DFT results

We ran DFT-LDA on the (0001) surface of beta-Si3N4 (space group P63/m) (5.8 Å film) and found that its theoretical smallest direct gap is 2.272 eV. As measured, bulk Si3N4 (cubic spinel, Fd-3m) has a band gap of 4.8 eV (powder, soft X-ray absorption and emission spectroscopy).
We ran GGA-PBEsol on GaAlAs2 (space group Cm) (under -0.8% of biaxial strain in the (100) plane ({0001} on the underlying hexagonal axes)) and found that its lattice constant a is 14.93 Å, its lattice constant b is 3.983 Å and its lattice constant c is 6.884 Å.
We ran GGA-PBEsol on a (111) surface slab of Ni₃Fe (~8 Å thick) (remark: doubtful) and found that its spin polarisation near the Fermi level is -67.67 %.
When NbMoAl10 (space group R-3) is calculated with DFT-LDA, the formation energy is -0.25 eV per atom.
We ran PW91 on a sheet of WVSe4 and found that its work function is 5.34 eV.
When a (112̄0) slab of ferroelectric LiTaO₃ (thickness t = 7.7 Å) is calculated with PBE0@PBE, the theoretical smallest direct gap is 5.641 eV. In experiments on bulk LiTaO3 (R3c), the smallest direct gap is 4.9 eV (298 K).
We ran PET-OMat-S (machine-learned potential) on Ge₅SnSiC₅ (space group Pm) and found that its volume is 14.4 Å³ per atom.
When KBiF₆ (space group Ia3̄) is calculated with PBEsol+D3(BJ) (remark: doubtful: it includes the strain energy of another functional's geometry), the formation energy is -2.22 eV per atom.
When SrCaSn₂O₆ (space group Fm3̄m) is calculated with rigid-ion Morse (force field), the bulk modulus is 157 GPa.
We ran GGA-PBE on a (0001) slab of alpha-Zr (space group P6₃/mmc) (thickness t = 10.2 Å) and found that its surface energy is 1.61 J/m². In the lab, Zr (α (hcp), P63/mmc) shows a mean surface energy of 1.9 J/m².
We ran r2SCAN meta-GGA on a neutral Sn vacancy in alpha-Sn (space group Fd-3m) (32-atom cell, from the pure elements) (remark: doubtful) and found that its formation energy is 2.41 eV. Measurements on Sn (β, I41/amd) find a vacancy formation energy of 0.51 eV.
We ran r2SCAN meta-GGA on a (111) slab of IrSn₂ (space group Fm3̄m) (thickness t = 3.7 Å) and found that its work function is 4.38 eV.
We ran r2SCAN meta-GGA on a (100) slab of FeB-type HfSi (thickness t = 13.7 Å) and found that its work function is 2.67 eV.
We ran HSE06@PBE on the (001) surface of rock-salt PbSe (space group Fm-3m) (12.2 Å film) and found that its ionization potential is 4.64 eV.
We ran SevenNet-0 (machine-learned potential) on a neutral vacancy on the Zr sublattice (V_Zr) in C49 ZrSi₂ (54-site supercell, μ_Si at the Si-rich limit) and found that its formation energy is 1.69 eV.
We ran r²SCAN+rVV10 on Nb replacing vanadium (Nb_V) in TiVGe₄ (space group F222) (1 of 6 replaced) and found that its density of states within about 0.4 eV of the Fermi level is 0.417 states/eV per atom.
We ran GGA-PBE on TiVW₂N₂ (space group Imm2) and found that its density of states within about 0.2 eV of the Fermi level is 0.490 states/eV per atom.
We ran GGA-PBEsol on Zr₄Sc₂GaTe₂ (space group Amm2) and found that its density of states within about 0.4 eV of the Fermi level is 0.510 states/eV per atom and its energy of mixing from Sc6GaTe2 and Zr6GaTe2 in the P-62m structure is -23.11 meV/atom.
We ran HSE06@PBE on a (110) slab of zinc-blende Si₀.₅Sn₀.₅ (H-capped slab of thickness 8.5 Å) and found that its electron affinity is 3.11 eV.
When a (100) slab of Co₂NiSi₆ (space group I4/mmm) (thickness t = 7.5 Å) is calculated with r2SCAN meta-GGA, the density of states within about 0.2 eV of the Fermi level is 0.505 states/eV per atom.
We ran GFN1-xTB (tight binding) on Al3GaP4 (space group Pm) and found that its volume is 21.7 Å³ per atom.
We ran GGA-PBE on BeBr₂ (space group P3₁21) and found that its lattice constant a is 6.251 Å and its lattice constant c is 7.116 Å.
When the (110) surface of zinc-blende SnC (space group F-43m) (7.1 Å film, hydrogen-capped) is calculated with DFT-LDA, the electron affinity is 2.51 eV.
We ran DFT-LDA on Se replacing N (Se_N) (site 2 of 6) in ordered Sc₀.₅Al₀.₅N (space group P3m1) (1 of 18 replaced) and found that its net spin moment of the cell is 0.967 μB and its largest spin moment on one atom is 0.191 μB.
When ordered BeBr₁.₅Cl₀.₅ (space group Cm) is calculated with r²SCAN+D3(BJ), the volume is 25.4 Å³ per atom.
When RuCo₃Ni₂ (space group Pmmm) is calculated with PET-OMat-S (machine-learned potential), the formation energy is 0.08 eV per atom.
When a neutral vacancy on the Bi sublattice (V_Bi) in C15 KBi₂ (24-site supercell, μ_Bi at the Bi-rich limit) is calculated with GGA-PBE (remark: doubtful: the k-mesh, or the interpolation on it, may be too coarse), the formation energy is 0.89 eV.
We ran GGA-PBE on a (100) slab of BaZrGe₂ (space group Pmn2₁) (thickness t = 5.8 Å) (remark: doubtful: it includes the strain energy of another functional's geometry) and found that its surface energy is 0.45 J/m².
We ran HSE06@PBE on a (112̄0) slab of α-GeTe (space group R3m) (thickness t = 6.2 Å) and found that its ionization potential is 4.90 eV.
We ran GGA-PBEsol on Rb₂Sn₂Cl₅Br (space group Cmmm) and found that its formation energy is -1.41 eV per atom.
We ran GGA-PBEsol on a (110) slab of 3C-SiC (H-capped slab of thickness 9.2 Å) and found that its surface energy relative to the bulk and H2 molecules is -0.059 J/m².
When a (010) slab of TaWGe₂Si₂ (space group Amm2) (thickness t = 7.0 Å) is calculated with GGA-PBEsol, the surface energy is 2.20 J/m².